the Ca-Au compound CaAu₅ (P6/mmm, no. 191) was studied in GGA-PBEsol, where its ρ_calc equals 14.13 g/cc, its mean nearest-neighbour (NN) spacing equals 2.834 Å, its unit-cell edge length a equals 5.489 Å, its c equals 4.617 Å and its mean bond length between the Ca site and its 18 nearest neighbours equals 3.447 Å.
Within GGA-PBE, hafnium molybdenum nitride (Hf₂MoN₃) (Immm, no. 71) is found to have a ρ_calc of 12.14 g/cc, a mean nearest-neighbour (NN) spacing of 2.220 Å, a unit-cell edge length a of 3.155 Å, a b-axis lattice constant of 4.487 Å, a c of 9.562 Å and a mean bond length between the Hf site and its 6 nearest neighbours of 2.230 Å.
Within GGA-PBE, strontium lead tin oxide (SrPbSn₂O₆) (P4/mmm, no. 123) is found to have a ρ_calc of 7.485 g/cc, a mean nearest-neighbour (NN) spacing of 2.224 Å, a unit-cell edge length a of 4.115 Å, a c of 8.231 Å and a mean bond length between the Pb site and its 12 nearest neighbours of 2.929 Å.
Within GGA-PBE, Zn2SeTe (R3m) is found to have a ρ_calc of 5.277 g/cc, a mean nearest-neighbour (NN) spacing of 2.534 Å, a unit-cell edge length a of 4.221 Å, a c of 20.64 Å and a mean bond length between the Zn site and its 4 nearest neighbours of 2.585 Å.
yttrium aluminum oxide (Y₃AlO₆) (R3, no. 146) was studied in GGA-PBEsol, where its ρ_calc equals 5.188 g/cc, its mean nearest-neighbour (NN) spacing equals 2.031 Å, its unit-cell edge length a equals 5.520 Å, its c equals 14.18 Å and its mean bond length between the Y site and its 6 nearest neighbours equals 2.276 Å.
Within rVV10, NbMoSSe₃ (P3m1, no. 156) is found to have a ρ_calc of 5.909 g/cc, a mean nearest-neighbour (NN) spacing of 2.565 Å, a unit-cell edge length a of 3.396 Å, a c of 12.88 Å and a mean bond length between the Nb site and its 6 nearest neighbours of 2.619 Å.
Measurements on MoO3 (Pnma) find a density of 4.692 g/cm³ (orthorhombic) and a = 13.867, b = 3.695, c = 3.957 Å (orthorhombic alpha-MoO3, powder, the setting, XRD Rietveld refinement, on the paper's own axes). Within rVV10, α-MoO₃ (Pnma, no. 62) is found to have a ρ_calc of 4.624 g/cc, a mean nearest-neighbour (NN) spacing of 1.777 Å, a unit-cell edge length a of 14.11 Å, a b-axis lattice constant of 3.715 Å, a c of 3.944 Å and a minimum Mo–neighbor distance d_min of 1.691 Å.
the Ca-La-Sc compound CaLa₂Sc (P3̄m1, no. 164) was studied in GGA-PBE, where its ρ_calc equals 4.300 g/cc, its mean nearest-neighbour (NN) spacing equals 3.497 Å, its unit-cell edge length a equals 3.654 Å, its c equals 12.12 Å and its mean bond length between the Sc site and its 12 nearest neighbours equals 3.550 Å.
ordered WSe₁.₅Te₀.₅ (P3̄m1, no. 164) was studied in rev-vdW-DF2, where its ρ_calc equals 9.313 g/cc, its mean nearest-neighbour (NN) spacing equals 2.582 Å, its unit-cell edge length a equals 3.359 Å and its c equals 26.72 Å.
In the lab, Si3N4 (Fd-3m) shows a density of 3.93 g/cm³ (γ, powder, X-ray density, X-ray diffraction) and a = 7.738 Å (γ, spinel). γ-Si₃N₄ (Fd3̄m, no. 227) was studied in GGA-PBEsol, where its ρ_calc equals 4.011 g/cc, its mean nearest-neighbour (NN) spacing equals 1.806 Å, its unit-cell edge length a equals 7.745 Å and its first-shell ⟨d⟩ at the Si site equals 1.854 Å.
AlBP₂ (P1, no. 1) (atomic ordering with Cm symmetry) was studied in GGA-PBEsol, where its ρ_calc equals 2.643 g/cc and its mean nearest-neighbour (NN) spacing equals 2.085 Å.
Within GGA-PBE, Ga₆AlSb₂As₅ (Cm, no. 8) is found to have a ρ_calc of 4.953 g/cc, a mean nearest-neighbour (NN) spacing of 2.515 Å, a unit-cell edge length a of 18.11 Å, a b-axis lattice constant of 4.165 Å, a c of 10.19 Å and a β (conventional cell) of 111.9 °.
In the lab, SrTiO3 (Pm-3m) shows a density of 5.13 g/cm³ (specific gravity). Within GGA-PBEsol, strontium titanium oxide (SrTiO₃) (Amm2, no. 38) is found to have a ρ_calc of 5.145 g/cc, a mean nearest-neighbour (NN) spacing of 2.072 Å, a unit-cell edge length a of 3.893 Å, a b-axis lattice constant of 5.514 Å, a c of 5.518 Å and a mean bond length between the Sr site and its 12 nearest neighbours of 2.757 Å.
Within GGA-PBE, titanium cobalt germanide (Ti₄Co₇Ge₆) (Im3̄m, no. 229) is found to have a ρ_calc of 7.690 g/cc, a mean nearest-neighbour (NN) spacing of 2.466 Å, a unit-cell edge length a of 7.658 Å and a mean bond length between the Ti site and its 12 nearest neighbours of 2.729 Å.
When unstrained K2TaCl6 (phase not stated) is measured, the density is 3.017 g/cm³. Within r²SCAN, potassium tantalum chloride (K₂TaCl₆) (Fm3̄m, no. 225) (uniaxially strained by +1% along [110]) is found to have a ρ_calc of 3.245 g/cc, a mean nearest-neighbour (NN) spacing of 2.643 Å, a minimum first-shell coordination distance d_min of K of 3.488 Å, a d_max from K to its first coordination shell of 3.525 Å and a strain averaged over the two transverse directions of -0.278 %.
In experiments on TaN (phase not stated), the density is 14.1 g/cm³ (X-ray density). tantalum nitride (TaN) (P6₃mc, no. 186) was studied in GGA-PBE, where its ρ_calc equals 12.30 g/cc, its mean nearest-neighbour (NN) spacing equals 1.980 Å, its unit-cell edge length a equals 3.153 Å, its c equals 6.111 Å and its mean bond length between the Ta site and its 4 nearest neighbours equals 2.081 Å.